Calculated properties

formula & space group & functional & volume per atom [Å^3/atom] & experiment \\
\hline
Zn$_{2}$PbO$_{4}$ & P4$_{1}$22 & r²SCAN+U & 12.2 & - \\
SnMo6S8 & R-3 & DFT-r2SCAN & 18.9 & volume = 18.39 Å³/atom (diffraction) \\